DFT results

formula, space group, system, functional, calculated band gap [eV], experiment
trigonal GaAl2P3, "P3m1, trigonal", -, hybrid DFT (HSE06), 2.3, -
hexagonal RbYS2, "P6_3/mmc, hexagonal", +2.25% (10-10) biaxial strain, DFT-PBEsol, 2.1, "RbYS2 (R-3m): band gap = 4.04 eV (doped, band edge in photoluminescence excitation)"
chalcopyrite AgGaS2, -, -, DFT-PBEsol, 0.9, band gap = 2.73 eV
Cu2ZrCl6, R3, -, HSE06+D3(BJ), 3.2, -
hexagonal ZrReSi, "P-62m, hexagonal", -, DFT (LDA), 0.0, -
YIrInGa4, P4/mmm, -, hybrid DFT (HSE06), 0.0, -
hexagonal TaRhRu, "P6_3/mmc, hexagonal", -, WC, 0.0, -
2H delafossite CuGaO2, -, -, DFT-PBEsol, 1.0, CuGaO2 (delafossite): optical gap = 3.6 eV (direct absorption edge)